Calculated properties

Ag₂CuAsS₄ (space group Ama2) / PBEsol / density of states within about 0.4 eV of the Fermi level 0.506 states/eV per atom / energy relative to the I-4 order 79.79 meV/atom
BeCu₂PbSe₄ (space group Fmm2) / r2SCAN / density of states within about 0.4 eV of the Fermi level 0.440 states/eV per atom
Lu3TiO (space group P4/mmm), on the lattice of Gd3TiO / r2SCAN / density of states within about 0.4 eV of the Fermi level 0.779 states/eV per atom / spin polarisation near the Fermi level -24.20 % / largest spin moment on one atom 1.354 μB
Zr₂Ni₁₂Si₇ (space group P3̄), -3.6% (112̄0) biaxial strain, out-of-plane dimension fixed / PBEsol / density of states within about 0.4 eV of the Fermi level 0.477 states/eV per atom / energy relative to the unstrained cell 47.50 meV/atom / mean in-plane stress, positive in tension -19.03 GPa
Pd₉HfPb₂ (space group P3̄m1) / mBEEF / density of states within about 0.4 eV of the Fermi level 0.250 states/eV per atom
Pt₄S₃Se₃Te₂ (space group Cm) / rev-vdW-DF2 / density of states within about 0.4 eV of the Fermi level 0.357 states/eV per atom
MoCo₅Pt₆ (space group Immm), pressurized to 6 GPa / MS-B86bl / density of states within about 0.4 eV of the Fermi level 0.737 states/eV per atom / spin polarisation near the Fermi level -38.87 % / largest spin moment on one atom 2.024 μB
Zr₂TiPt₄Si₄ (space group Immm) / PBEsol / density of states within about 0.4 eV of the Fermi level 0.397 states/eV per atom
U3O8 (space group Cmmm), +2.25% biaxial strain in the (010) plane, other dimensions held / PBEsol+U (remark: doubtful) / density of states within about 0.4 eV of the Fermi level 0.341 states/eV per atom / spin polarisation near the Fermi level 86.61 %
In2AsP (space group Imm2) / r2SCAN / density of states within about 0.4 eV of the Fermi level 0.436 states/eV per atom / energy relative to the P4/nmm order 1.936 meV/atom
VCoFe6Pt2Ni6 (space group Cm) / r2SCAN (remark: doubtful) / density of states within about 0.4 eV of the Fermi level 0.808 states/eV per atom / spin polarisation near the Fermi level -58.75 % / largest spin moment on one atom 3.042 μB
fct PtFe, biaxially strained by +1.6% in the (001) plane / r²SCAN+rVV10 (remark: not the ground state) / density of states within about 0.4 eV of the Fermi level 0.867 states/eV per atom / largest spin moment on one atom 3.336 μB / energy relative to the unstrained cell 5.501 meV/atom / mean in-plane stress, positive in tension 3.897 GPa; vs measured: PtFe (P4/mmm): ordered moment 2.8 μB (for Fe, by neutron diffraction, on a bulk sample)